DFT results

Nb₂PbBa₃O₉ in P6₃/mmc, +0.5% biaxial strain in the (0001) plane by PET-OMAD-S (machine-learned potential) → average volume per atom 16.6 Å3/atom
PF₅ in P6₃/mmc, on the lattice of AsF5 by DFT-r2SCAN → conduction-band effective mass 0.70 m_e
Ba2TiSnO6 in P4mm, +2% biaxial strain in the (001) plane by DFT-PBE (remark: doubtful) → strain energy 8.889 meV atom⁻¹
Pt₃La₃Sb₄ in I-43d by DFT-r2SCAN → electronic density of states near the Fermi level (within about 0.4 eV) 0.774 states/eV per atom
SiGe₅N₈ in I-4, -2% biaxial strain in the (001) plane by DFT-r2SCAN (remark: doubtful) → directional harmonic mean hole mass ⟨1/m_h*⟩⁻¹ 1.452 m_e
MgAl2O4 spinel in Fd-3m by MACE-MPA-0 (machine-learned potential) → energy relative to the R3m phase -47.09 meV atom⁻¹
MnS2 in Pnnm by DFT-PBEsol → lattice parameter along the a axis 4.626 Å, unit cell dimension b 5.480 Å, lattice parameter c 3.186 Å, density ρ 4.896 g cm⁻³, mean nearest-neighbour (NN) spacing 2.207 Å; vs experimental value: MnS2 (hauerite, Pa-3): density 3.5 g/cm³ (specific gravity of natural mineral)
In₄PAs₂Sb in Pmm2 by DFT-PBEsol → average volume per atom 29.0 Å3/atom
vacancy-ordered double perovskite PtCs₂Cl₆, +1.5% biaxial strain in the (001) plane, other dimensions held by HSE06@PBE → computed band-gap energy 3.45 eV; vs experimental value: unstrained PtCs2Cl6 (Fm-3m): optical gap 2.16 eV (powder)
Ba₂Sb in I4/mmm, +3.6% shear strain between [110] and [001] by r2SCAN+rVV10 → computed band-gap energy 0.00 eV
CdSnO₂, sheet by PET-MAD-S 1.6 (machine-learned potential) (remark: without LO-TO splitting) → top zone-centre optical mode 529 1/cm
vacancy-ordered double perovskite Cs₂TeBr₆ in Fm-3m by DFT-PBEsol → lowest ω_opt(Γ) (< 0 if imaginary) 26.58 1/cm, mean electronic dielectric constant ε_∞ 4.249, long-wavelength refractive index n_∞ averaged over polarisation directions 2.061, signed birefringence (n_ε − n_ω) 0.000
Ni₂CoFe in C2/m by DFT (LDA) → computed band-gap energy 0.00 eV
Ti₂NiCoO₆ in R3 by DFT-PBE (remark: doubtful: it includes the strain energy of another functional's geometry) → formation energy -2.05 eV/atom
CrNaP₂S₇ in C2 by PET-OMat-S (machine-learned potential) (remark: without LO-TO splitting) → top zone-centre optical mode 567 1/cm
HfTa3C4 in Pm-3m, at 5 GPa by DFT-PBE → lowest ω_opt(Γ) (< 0 if imaginary) 151.2 1/cm